Computed values

| formula | space group | case | measured | functional | result |
|---|---|---|---|---|---|
| orthorhombic PbTiO3 (lead titanium oxide) | Amm2 | (001)-plane biaxial strain: -1% | unstrained PbTiO3 (P4mm): volume = 12.63 Å³/atom (diffraction) | DFT (PBE) | V/N 12.8 Å3/atom |
| rutile HfO2 | P4_2/mnm | - | HfO2 (phase not stated): electronic permittivity = 4 (from refractive index squared) | DFT (PBE) | mean clamped-ion dielectric constant 4.700 |